Calculations on Cd2PbSiPAs3 (P1) with DFT-PBEsol yield a volume of 25.7 Å3/atom.
With PBEsol+D3(BJ), we obtain for LiSn (P2/m) a volume of 18.8 Å3/atom. As measured, it has a volume of 20.53 Å³/atom (diffraction).
With DFT-PBEsol, we obtain for orthorhombic PdNi<sub>5</sub> (Cmmm) a minimum optical phonon frequency ω<sub>min</sub> at the Γ point (imaginary modes negative) of 158.5 cm⁻¹.
Calculations on orthorhombic Au<sub>2</sub>Cu<sub>3</sub>AgIn<sub>2</sub> (C222) with optB88-vdW (remark: doubtful: it includes the strain energy of another functional's geometry) yield an enthalpy of formation of 0.00 eV/atom.
Calculations on tetragonal LuSF (P4/nmm) with GAM yield a minimum optical phonon frequency ω<sub>min</sub> at the Γ point (imaginary modes negative) of 69.54 cm⁻¹, an average high-frequency dielectric constant of 5.258 and a n<sub>avg</sub> (long-wavelength limit, mean over directions) of 2.293.
With DFT-PBEsol, we obtain for rhombohedral AuIrSe<sub>2</sub> (R-3m) an enthalpy of formation of -0.15 eV/atom.
With HSE12, we obtain for tetragonal RuCu (P4mm) a volume of 12.8 Å3/atom.
With rVV10, we obtain for rhombohedral Ge<sub>3</sub>Sb<sub>2</sub>Se<sub>2</sub>Te<sub>4</sub> (R3m) a volume of 29.7 Å3/atom.